Within HSE06, Ir2Si (No. 225) (remark: doubtful: it includes the strain energy of another functional's geometry) is found to have a formation energy of -0.6 eV/atom.
Within rigid-ion Morse (force field), K2NiF4-type dicalcium germanate (+1.5% uniaxial strain along [110]) is found to have a volume of 12 Å³/atom. In experiments on unstrained Ca2GeO4 (Pnma), the volume is 14.46 Å³/atom (295 K, diffraction).
Within HSE06+D3(BJ), C3H5NO2 (No. 2) is found to have a calculated smallest direct gap of 7.248 eV.
Within r2SCAN, AuTaF6 (No. 132) (remark: without LO-TO splitting) is found to have a highest zone-center phonon of 688 cm-1.
Within MS-PBEl, CrGeO3 (No. 51) (spins ferromagnetic) (remark: doubtful: it includes the strain energy of another functional's geometry) is found to have a formation energy of -1.5 eV/atom.
RbCuF6 (No. 148) (on the lattice of RbAuF6) was studied in MN15-L, where its calculated band gap equals 1.6 eV.
Pt4NiCu5 (No. 12) was studied in r2SCAN, where its lattice constant a equals 13.56 Å, its lattice constant b equals 3.791 Å, its lattice constant c equals 5.263 Å, its density equals 14.65 g/cm³, its mean distance to the nearest neighbour equals 2.589 Å and its β of the conventional cell equals 104.3 °.
SrCaMg4O6 (No. 12) was studied in DD-RSH-CAM, where its calculated band gap equals 6.6 eV.